Q: What does HSEsol give for chalcopyrite BeSiSb2 (I-42d)?
A: The calculated direct band gap is 1.26 eV, the density ρ is 4.89 g/cm3 and the energy relative to competing phases is 27 meV/atom.

Task: estimate the HSE06+D3 result for Cu2HgSiS4 (Pmn21).
Answer: calculated direct band gap 1.82 eV, calculated Eg (with SOC) 1.82 eV, density ρ 5.37 g/cm3 and energy relative to competing phases -29 meV/atom
In experiments on Cu2HgSiS4 (Pmn21), the density is 5.218 g/cm³ (wurtz-stannite, 300 K, X-ray).

Q: What does HSE06 give for Nb2Ba2O7 (No. 63)?
A: The calculated direct band gap is 3.94 eV, the calculated Eg (with SOC) is 3.93 eV, the density ρ is 5.89 g/cm3 and the energy relative to competing phases is 7 meV/atom.

Q: What does HSE06 give for AlZnON (No. 29)?
A: The calculated direct band gap is 3.64 eV, the density ρ is 4.60 g/cm3 and the energy relative to competing phases is 13 meV/atom.

Q: What does HSE06 give for TiMg6O8 (No. 225)?
A: The calculated direct band gap is 5.52 eV.

Task: estimate the HSE06 result for ZnCu2SiTeSe3 (No. 8).
Answer: calculated direct band gap 1.34 eV and calculated Eg (with SOC) 1.26 eV

Q: What does HSE06 give for pyrochlore yttrium pyrogermanate?
A: The calculated direct band gap is 5.31 eV and the calculated Eg (with SOC) is 5.19 eV.

Q: What does HSE06 give for ScSe2 (No. 12)?
A: The calculated direct band gap is 1.70 eV and the calculated Eg (with SOC) is 0.89 eV.

Task: estimate the HSE06 result for NaCuCO7S (No. 4).
Answer: calculated direct band gap 2.40 eV

Q: What does HSE06 give for Sr2ZnP2 (Ibam)?
A: The calculated direct band gap is 1.72 eV and the calculated Eg (with SOC) is 1.40 eV.

Task: estimate the HSE06 result for alpha-manganese molybdate.
Answer: calculated direct band gap 3.36 eV and calculated Eg (with SOC) 3.34 eV

Task: estimate the r²SCAN+rVV10 result for In2CuNaTe4 (No. 82).
Answer: calculated direct band gap 0.76 eV

Q: What does HSE06+D3 give for CsBrF (No. 139)?
A: The calculated direct band gap is 4.12 eV, the calculated Eg (with SOC) is 3.93 eV, the density ρ is 4.32 g/cm3 and the energy relative to competing phases is -7 meV/atom.

Task: estimate the HSE06 result for Al2SeO6 (No. 136).
Answer: calculated direct band gap 3.55 eV and calculated Eg (with SOC) 3.55 eV

Q: What does HSE06 give for Lu2BaO4 (No. 62)?
A: The calculated direct band gap is 4.71 eV, the density ρ is 8.78 g/cm3 and the energy relative to competing phases is 0 meV/atom.

Q: What does HSE06 give for CaSr3O4 (No. 65)?
A: The calculated direct band gap is 4.84 eV.

Task: estimate the HSE06 result for HfAgKTe3 (No. 11).
Answer: calculated direct band gap 0.72 eV

Q: What does HSE06 give for WZr3N6 (No. 45)?
A: The calculated direct band gap is 2.42 eV and the calculated Eg (with SOC) is 2.39 eV.

Task: estimate the HSE06 result for ZnGeTeO6 (P321).
Answer: calculated direct band gap 3.75 eV, calculated Eg (with SOC) 3.75 eV, density ρ 6.35 g/cm3 and energy relative to competing phases -4 meV/atom

Q: What does HSE06 give for Na4HgO3 (C2/c)?
A: The calculated direct band gap is 2.66 eV, the calculated Eg (with SOC) is 2.66 eV, the density ρ is 4.40 g/cm3 and the energy relative to competing phases is 39 meV/atom.

Q: What does HSE06 give for AlIn3N4 (No. 8)?
A: The calculated direct band gap is 1.44 eV.

Task: estimate the HSE06 result for Cs2OHCl (No. 11).
Answer: calculated direct band gap 5.63 eV and calculated Eg (with SOC) 5.62 eV

Q: What does HSE06 give for Al2Zn3Te6 (No. 5)?
A: The calculated direct band gap is 2.32 eV and the calculated Eg (with SOC) is 2.04 eV.

Task: estimate the HSE06 result for Cd3Te2Se (No. 36).
Answer: calculated direct band gap 1.57 eV

Q: What does HSE06 give for SnZnCu2Te2Se2 (No. 1)?
A: The calculated direct band gap is 0.76 eV and the calculated Eg (with SOC) is 0.62 eV.

Task: estimate the HSE06 result for Cs2CaCl4 (I4/mmm).
Answer: calculated direct band gap 6.53 eV

Q: What does HSE06 give for BaSCNCl (No. 11)?
A: The calculated direct band gap is 5.38 eV.

Task: estimate the HSE06+D3 result for VSCl (No. 59).
Answer: calculated direct band gap 1.79 eV, density ρ 3.34 g/cm3 and energy relative to competing phases 57 meV/atom

Task: estimate the HSE06 result for Pt2Y2O7 (No. 227).
Answer: calculated direct band gap 3.64 eV

Q: What does HSE06 give for kesterite copper zinc silicon sulfide?
A: The calculated direct band gap is 2.99 eV.
Experiment gives Cu2ZnSiS4 (wurtz-stannite, Pmn21) a smallest direct gap of 3.32 eV (300 K).

Q: What does HSE06+D3 give for Mo2SeS3 (No. 156)?
A: The calculated direct band gap is 1.85 eV, the calculated Eg (with SOC) is 1.13 eV, the density ρ is 5.92 g/cm3 and the energy relative to competing phases is 7 meV/atom.
In the lab, Mo2SeS3 (alloy, P63/mmc) shows an optical gap of 1.79 eV (1 layer, photoluminescence).

Task: estimate the HSE06 result for HgCu2SiSeS3 (No. 8).
Answer: calculated direct band gap 1.42 eV and calculated Eg (with SOC) 1.42 eV